Ba2Y2(CN2)5 (C2/m) | PBEsol | E$_f$: -0.81 eV per atom
Zn$_2$SnGeP$_4$ (#82) | HSE06 | calculated E$_g$: 1.88 eV
CuCo$_5$Se$_8$ (#216), (211) facet | r²SCAN | specific surface energy: 0.83 J/m²
La2B4O9 (P-1), (010) surface | r²SCAN | specific surface energy: 0.83 J/m²
Zn$_8$In$_3$Ga$_5$O$_{20}$ (#160), start: HSE06 | GW (G0W0@HSE06) | calculated E$_g$: 3.96 eV
GaCrO$_4$ (#12) | r²SCAN | shear modulus μ: 29 GPa | Young's modulus: 76 GPa
MgBeSe$_2$ (#33), (010) facet | r²SCAN | specific surface energy: 0.44 J/m²
HgSc₂F₆ (Fd-3m, #227) | r2SCAN+rVV10 | shear modulus μ: 32 GPa | Young's modulus: 80 GPa
GdPS$_4$ (#142) | r²SCAN | average volume per atom: 23.3 Å^3/atom [experiment: volume = 22.82 Å³/atom (diffraction)]
CaLu$_5$Sc$_5$SiO$_{18}$ (#8), (010) facet | r²SCAN | specific surface energy: 1.34 J/m²
Sn$_4$B$_2$O$_{11}$ (#2) | r²SCAN | total magnetic moment per atom: 0.00 μB/atom
YGeO (#129) | r²SCAN | shear modulus μ: 46 GPa | Young's modulus: 119 GPa
CsNb$_5$W$_4$Si$_{18}$N$_{36}$ (#174) | PBEsol | calculated E$_g$: 0.00 eV
Y$_2$WMoO$_6$ (#14), neutral vacant molybdenum site (Va$_\text{Mo}$), Mo-rich | r2SCAN+U | formation energy E$_f$: 0.41 eV
In$_3$TiSe$_3$S$_2$ (#147) | HSE06 | calculated smallest direct gap: 0.53 eV
Cu$_3$Be$_3$AlSiTe$_8$ (#81), (110) facet | r2SCAN+rVV10 | specific surface energy: 0.62 J/m²